At the r²SCAN+rVV10 level, trigonal NaBiTeO6 in P312, No. 149 shows an energy of formation of -1.23 eV/atom.
According to r²SCAN, RuIrP in F-43m has a net moment of 0.00 μB/atom.
At the r²SCAN level, Li2MgCl4 in Fd-3m shows a net moment of 0.00 μB/atom.
According to a hybrid's calculation of manganese's light (HSE06 ΔSCF on r²SCAN+U's structure, scaled to measurement), langasite-type strontium tantalum gallium silicate has an energy of Mn⁴⁺'s ²E line of 1.87 eV.
According to r²SCAN, Cs6LaSc(AsO4)4 in P-3m1 has an energy of formation of -2.17 eV/atom.
According to PBE, trigonal LaZrRe4 in P-3m1, No. 164 has a computed band gap of 0.00 eV.
At the r²SCAN+rVV10 level, monoclinic CsSbO2(021) in C2/c, No. 15 shows a surface energy of 0.39 J/m2.
According to HSE06, monoclinic SmTiO3Cl in C2/m, No. 12 (remark: 4f levels left out) has a computed least direct gap of 5.01 eV.
At the HSE with exchange set by host (25% Si, 33% Ge) level, gallium-doped germanium grown at 900 °C with a dopant concentration of 10^19.75 cm⁻³ (remark: in holes, at the solubility limit) shows a log10 of the doping limit per cm³ of 20.72.
At the HSE06 multiphonon and radiative capture in SRH statistics level, a film of Ga19In17N36 with strontium impurities (thickness = 400 nm, host doping = 1 × 10¹⁷/cm³) shows a log10 of the SRH lifetime of -9.23 s.
According to drift-diffusion with the PBEsol/HSE06 barrier, the HfN gate on 2.2 nm HfO2 with a 0.5 nm SiO2 interfacial layer (2 C + 1 N in the O plane, 3 C + 1 vacant in the 2nd plane) has a threshold voltage of -0.118 V and a channel charge of 14.7 10¹²/cm².
According to r²SCAN, orthorhombic Zr2AlGe in Amm2, No. 38 has a density of 6.10 g/cm³, an energy above competing phases of 13 meV/atom, a cohesive energy of 5.49 eV/atom and a states at Fermi level of 0.46 per eV per atom.
At the r²SCAN level, tetragonal Zr2As in I4/mmm, No. 139 shows a density of 7.22 g/cm³, an energy above competing phases of 43 meV/atom, a cohesive energy of 5.76 eV/atom and a states at Fermi level of 0.61 per eV per atom.
According to r²SCAN, tetragonal dilithium cyanamide in I4/mmm, No. 139 has an energy of formation of -0.77 eV/atom.
At the HSE06 level, trigonal La2GeI2 in P3m1, No. 156 shows a computed least direct gap of 0.82 eV.
According to PBE, orthorhombic Th2Ga3 in Cmcm, No. 63 has a volume of 23.9 Å³/atom.
According to our DFT code (PBEsol), Si: the Si(001) surface with 1 B, 2 P and 1 H added, structure db03c8 has an energy from the start of -2.11 eV.
At the r²SCAN level, ilmenite NaSbO3 in R-3 shows an energy of formation of -1.79 eV/atom.
At the r²SCAN level, tetragonal Ni5Al3Si7 in I-4m2, No. 119 shows a volume of 13.3 Å³/atom.
At the PBE hop and exchange barriers with kinetic Monte Carlo level, the Al(100) surface at 150 K under an incident Al flux of 0.1 ML/s shows an atoms swapped into the seed of 0.0 %.
At the r²SCAN level, NbCo2Ni in P4/mmm shows a net moment of 0.22 μB/atom.
At the r²SCAN level, orthorhombic ScCoSn in Pnma, No. 62 shows a volume of 18.5 Å³/atom.
At the VASP (PBEsol with hybrid band edges) level, SnSe doped with sodium (10^18.5 cm⁻³) and yttrium (10^17 cm⁻³) and annealed at 250 °C following growth at 300 °C in 10^−2 bar of hydrogen with anion share 1 (remark: in holes, at the solubility limit) shows a log10 of the doping limit per cm³ of 18.02.
At the PBE level, orthorhombic LuNi in Cmcm, No. 63 shows a net moment of 0.00 μB/atom.